Within PET-OMAD-S (machine-learned potential), Nb2VRu6Zn3 (Immm) is found to have an average volume per atom of 14 Å³/atom. the ordered Ga₀.₂Al₀.₈P₀.₄As₀.₆(1 0 0) surface (I-4m2) (7.9 Å film) was studied in LDA, where its calculated direct gap Eg,dir equals 1.535 eV. A neutral Ba interstitial in Ba3YFe2O9 (P-3m1) (30-atom cell, from the pure elements) was studied in HSE06 (remark: doubtful: it includes the strain energy of another functional's geometry), where its defect formation energy equals 2.5 eV. the ZrRhAg₂(1 0 0) surface (I4/mmm) (5.7 Å film) was studied in HSEsol, where its E_vac − EF equals 4.4 eV. Within HSE06+D3(BJ), a neutral vacancy on the sulfur sublattice (VS) (site 4 of 7) in ordered TiMoS₃.₅Te₀.₅ (P3m1) (36-atom cell) (remark: doubtful) is found to have a total spin moment per cell of 2.491 Bohr magnetons. the SrMgGe(1 0 0) surface (Pnma) (7.8 Å film) was studied in PBEsol, where its surface energy γ equals 1.0 J/m2. the SnF₃(0 0 1) surface (Fm-3m) (4.3 Å film) was studied in LDA, where its electron affinity χ equals 5.1 eV. Within HSE06, chalcopyrite CuGaSe₂ is found to have a calculated widest gap in the density of states around EF of 1.360 eV and a calculated occupied-unoccupied gap of 1.360 eV. As measured, it has a band gap of 1.68 eV (bulk). Within r2SCAN, Ca₂CuF₈ (C2/m) is found to have a formation energy per atom of -2.9 eV per atom. Within r2SCAN, the Y₂Ni₆B(1 1 1) surface (Fm-3m) (13.4 Å film) is found to have a mean nearest-neighbour distance of 2.162 angstrom, a vertical distance between the film's topmost and bottommost nuclei of 11.75 angstrom and a shortest interatomic distance d_min of 1.970 angstrom. Within PBEsol, Sb substituting for S in Cu3AsS4 (P-43m) (1 in 16) is found to have a D(E) averaged from about 0.4 eV below to about 0.4 eV above EF of 0.411 states/eV per atom. CaAgCuSi2 (I-4m2) was studied in PBEsol, where its D(E) averaged from about 0.2 eV below to about 0.2 eV above EF equals 0.286 states/eV per atom, its shear modulus (VRH average) equals 50.40 GPa, its Hill Young's modulus EH equals 128.7 GPa, its stiffness matrix element C11 equals 162.3 GPa, its stiffness matrix element C12 equals 39.00 GPa and its stiffness matrix element C13 equals 72.10 GPa. Co₂AgCu (I4/mmm) was studied in EAM (force field) (remark: doubtful: it relaxed to a cell whose proportions differ from the given one's by over 8%), where its shear modulus (VRH average) equals 38.97 GPa, its Hill Young's modulus EH equals 107.0 GPa, its stiffness matrix element C11 equals 160.2 GPa, its stiffness matrix element C12 equals 133.3 GPa, its stiffness matrix element C13 equals 124.4 GPa and its stiffness matrix element C33 equals 177.1 GPa. LaIrSbO6 (P312) was studied in HSE06, where its maximum site-projected spin moment equals 0.618 Bohr magnetons. Within HSE03, Ca₂Ru₃O₈ (C2/m) is found to have a net magnetic moment μ of 0.3 μ_B/atom. ordered LaInZnTe₀.₅Se₂.₅ (Pm) was studied in PBEsol, where its CBM effective mass equals 0.28 mₑ. the Sc₃Cu₃SiGe₂(10-10) surface (P-62m) (16.7 Å film) was studied in HSE06, where its E_vac − EF equals 3.1 eV. Within PET-MAD-S 1.6 (machine-learned potential), the Ti₂Pt₂In(1 0 0) surface (P4/mbm) (3.7 Å film) is found to have a surface energy γ of 1.7 J/m2. Within r2SCAN, silver-site zinc (ZnAg) in Sc₄Ag₂CuAl (R-3m) (1 in 8) is found to have a D(E) averaged from about 0.4 eV below to about 0.4 eV above EF of 0.722 states/eV per atom. Within HSE06, a free-standing 2D crystal of LiSO₃F (C2/m) (1 layer) is found to have a valence band maximum below the vacuum level of 9.4 eV. A neutral scandium antisite on the magnesium site (ScMg) in Mg₂Y₃Sc (P4/mmm) (54-atom cell, from the pure elements) was studied in r2SCAN+rVV10, where its defect formation energy equals 0.4 eV. Within r2SCAN, the Co₂PdNi(11-20) surface (P-6m2) (7.7 Å film) is found to have a surface energy γ of 1.9 J/m2. Within r2SCAN, trirutile WV₂O₆ is found to have a D(E) averaged from about 0.4 eV below to about 0.4 eV above EF of 0.369 states/eV per atom, a spin polarization near EF of 99.24 % and a maximum site-projected spin moment of 1.565 Bohr magnetons. Experiment gives WV2O6 (P42/mnm) an ordered moment of 0.9 μB (for V, neutron powder diffraction). MnPtAl (P6₃/mmc) was studied in PBEsol, where its average volume per atom equals 14 Å³/atom.